With HSE06 hybrid DFT, we obtain for Mg2ZnO3 (P3m1) (P3m1 order with 17% unlike pairs) a theoretical band gap of 3.51 eV.

Calculations on MoTiTe4 (P-3m1) with rev-vdW-DF2 yield a theoretical band gap of 0.00 eV.

Calculations on Mn2RhGa (P4/mmm) with DFT (PBE) yield a theoretical band gap of 0.00 eV.

Calculations on CuCd2GaS4 (I-42m) (-3.6% biaxial strain in the (100) plane) with HSE06 hybrid DFT yield a theoretical band gap of 1.85 eV.

With PBE+D3(BJ), we obtain for MoSSe (P3m1) (+0.75% biaxial strain in the (0001) plane) a theoretical band gap of 0.47 eV. Experiment gives MoSSe (P3m1) an optical gap of 1.78 eV (film, 1 layer, 0 K, photoluminescence of the neutral exciton).

Calculations on PbGeO3 (Cm) (+2% uniaxial strain along [100]) with DFT-LDA yield a theoretical band gap of 0.16 eV. Experiment gives PbGeO3 (phase not stated) an optical gap of 3.94 eV (powder, nanostructure, flower-like microstructures of nanorods 100-300 nm wide, optical absorption edge).

Calculations on TiTaC2 (R3m) (-1% biaxial strain in the (0001) plane) with DFT (PBE) yield a theoretical band gap of 0.00 eV.

With AM05, we obtain for Cr2CN (R-3m) (spins alternating (0001) planes) a theoretical band gap of 0.00 eV.